1. NaLiNb2O6 (space group R3), Ta substituting for Nb (site 1 of 2), 1 in 8: PBE0@PBE computed largest energy gap near the Fermi level 5.823 eV, computed electronic gap between occupied and empty levels 5.823 eV
2. NiO (space group R-3m, rhombohedral), Au substitutional on Ni (Au_Ni), 1 in 14: HSE computed largest energy gap near the Fermi level 1.990 eV, computed electronic gap between occupied and empty levels 0.000 eV, total magnetization of the cell 1 μ_B, maximum local spin moment 1.651 μ_B; vs lab value: undoped NiO (R-3m): band gap 4.0 eV (powder, O K-edge x-ray emission and absorption)